DFT results

When an isolated sheet of Sn<sub>4</sub>ZrS<sub>10</sub> (C2/m) (2 layers) is calculated with HISS, the electron affinity is 5.5 eV.
We ran r2SCAN+D3(BJ)-ATM on a (100) slab of tetragonal zircon VBiO<sub>4</sub> (I4<sub>1</sub>/amd) (11.0 Å film) and found that its ionization potential is 7.6 eV.
When molybdite (MoO<sub>3</sub>) is calculated with evGW0@r2SCAN, the theoretical widest gap near the Fermi level is 3.746 eV and the theoretical gap between filled and empty levels is 3.746 eV. As measured, MoO3 (Pnma) has a band gap of 3.2 eV (orthorhombic alpha-MoO3).
We ran hybrid DFT (HSE06) on InMgLiO<sub>3</sub> (Imm2) and found that its theoretical widest gap near the Fermi level is 4.183 eV and its theoretical gap between filled and empty levels is 4.183 eV.
When a neutral Tl vacancy (VTl) in TlKCl<sub>2</sub> (R-3m) (28-atom cell, from the pure elements) is calculated with mBEEF (remark: doubtful: it includes the strain energy of another functional's geometry), the formation energy is 2.9 eV.
We ran HSE06+D3(BJ) on ThOHCl (R-3m) and found that its electron effective mass is 2.61 m_e.
When AlGaInTe<sub>4</sub> (I-4) is calculated with HISS+SOC, the density of states within about 0.4 eV of the Fermi level is 0.240 states/eV per atom.
We ran DFT (r2SCAN) on a (010) slab of ordered Rb<sub>0.5</sub>K<sub>0.5</sub>Au (Amm2) (7.0 Å film) (remark: doubtful: the cells may differ in a second way, such as a distortion that only some of them made, so their differences needn't come from the stated change) and found that its surface energy is 0.4 J/m2.
When a (100) slab of ScSrAs (P4/nmm) (19.1 Å film) is calculated with DFT (r2SCAN), the mean distance to the nearest neighbour is 2.901 Å, the distance between the film's outermost nuclei is 17.57 Å and the shortest distance between two atoms is 2.640 Å.
We ran PET-OMAD-S (machine-learned potential) on a (101) slab of Ga<sub>3</sub>Nb<sub>5</sub> (I4/mcm) (6.8 Å film) and found that its surface energy is 2.2 J/m2.
We ran DFT-PBEsol on a (010) slab of HT-PtTiGe (Pnma) (3.9 Å film) and found that its density of states within about 0.2 eV of the Fermi level is 1.033 states/eV per atom.
When CuRbO<sub>2</sub> (Cmcm) is calculated with DFT-PBEsol, the volume is 19 Å³/atom. In experiments on it, the volume is 19.50 Å³/atom (diffraction).
We ran PET-MAD-S 1.6+D3(BJ) (machine-learned potential) on an isolated sheet of Ga<sub>5</sub>InSe<sub>5</sub>S (Cm) (1 layer) and found that its cleavage energy is 0.3 J/m2.
We ran PET-OMat-S (machine-learned potential) on Pb substituting for Ga (PbGa) in GaIn<sub>2</sub>NaF<sub>6</sub> (Fm-3m) (1 in 4) and found that its substitution energy is 1.7 eV.
We ran DFT-PBEsol on a neutral Ir interstitial (Ir<sub>i</sub>) in Ir<sub>5</sub>Ti<sub>6</sub> (Cmmm) (33-atom cell) and found that its density of states within about 0.4 eV of the Fermi level is 0.864 states/eV per atom.
We ran DFT-PBEsol on a neutral Zn vacancy (VZn) (site 2 of 3) in Zn<sub>6</sub>CdMgS<sub>8</sub> (P-42m) (32-atom cell) (remark: doubtful: the moment doesn't fit the electron count, so bands are partly filled on this k-mesh) and found that its theoretical widest gap near the Fermi level is 1.981 eV and its theoretical gap between filled and empty levels is 0.000 eV.